formula  symmetry  system  experiment  functional  remark  result
RbVBr6  F-43m, No. 216  +3% uniaxial strain along [001]  -  HSE06  -  calculated band gap E_g 1.29 eV
GeTiO3  P4mm  at 8 GPa  -  SevenNet-l3i5 (machine-learned potential)  -  volume per atom 11.8 A^3/atom
wurtzite AlN  -  -  band gap 6.2 eV (adamantine, 300 K)  HSEsol  -  calculated minimum direct band gap 5.575 eV; harmonic average of the effective mass of holes over crystal directions 0.668 m0
Re3Fe2Co3  Pm, No. 6  -  -  PBEsol  -  average Re-site bond length (12 nearest neighbors) 2.630 angstrom
10H-ZnS  P63mc  +1.5% shear strain between [11-20] and [1-100]  unstrained ZnS (phase not stated): electron mass 0.28 m_e (at Γ)  r²SCAN  -  effective mass of electrons 0.20 m0
Zr2TiV6Mn3  Immm  +0.5% uniaxial strain along [001]  -  r²SCAN  -  DOS within ~0.4 eV of E_F 0.999 states/eV per atom; E_strained − E_unstrained 0.268 meV atom⁻¹; applied uniaxial stress (σ > 0 for tension) 1.068 GPa
Co2Cu2Ni  P-1, No. 2  P-1 order with 50% unlike pairs  -  EAM (force field)  -  ΔE relative to the C2/m configuration -3.088 meV atom⁻¹
ordered PbSn3Se3.5S0.5  Cm, No. 8  -  -  mBJ  -  harmonic average of the effective mass of holes over crystal directions 0.209 m0
Ti2VNi3  R-3m  +2% uniaxial strain along [1-100], other dimensions held  -  PET-MAD-S 1.6 (machine-learned potential)  -  E_strained − E_unstrained 4.512 meV atom⁻¹; applied uniaxial stress (σ > 0 for tension) 5.598 GPa
alpha-BaCu2Se2  -  +1.5% biaxial strain in the (001) plane  unstrained BaCu2Se2 (Pnma): band gap 1.63 eV (diffuse reflectance)  PBEsol  -  calculated minimum direct band gap 0.576 eV
NaSn2As2  R-3m  -0.75% uniaxial strain along [1-100]  unstrained NaSn2As2 (R-3m): band gap 0 eV (a metal, no gap)  PBEsol  -  calculated band gap E_g 0.00 eV
CoNi12Cu3  P4/mmm, No. 123  -  -  PET-OMat-S (machine-learned potential)  -  lowest q = 0 optical phonon frequency ν_opt (minus sign if imaginary) 81.81 cm^-1
NiCo4Ge2  R-3m, No. 166  +0.75% biaxial strain in the (0001) plane  -  HISS  -  DOS within ~0.2 eV of E_F 0.290 states/eV per atom; spin polarization near E_F -19.79 %; highest spin magnetic moment among all atomic sites 1.856 μB
BiBr3  P2_1/c, No. 14  +1% uniaxial strain along [010]  -  rev-vdW-DF2  doubtful  harmonic average of the effective mass of holes over crystal directions 2.612 m0
ordered PbSr0.5Ca0.5S2  P2/m, No. 10  -  -  HSE06  -  theoretical density 5.324 g/cc; average distance from each atom to its closest neighbor 2.937 angstrom; lattice parameter a 7.252 angstrom; b-axis length 4.187 angstrom; c-axis length 7.296 angstrom; conventional unit cell angle β 109.3 degrees
Ruddlesden–Popper K3Cd2F7  I4/mmm, No. 139  -  -  PBEsol  -  effective mass of electrons 0.53 m0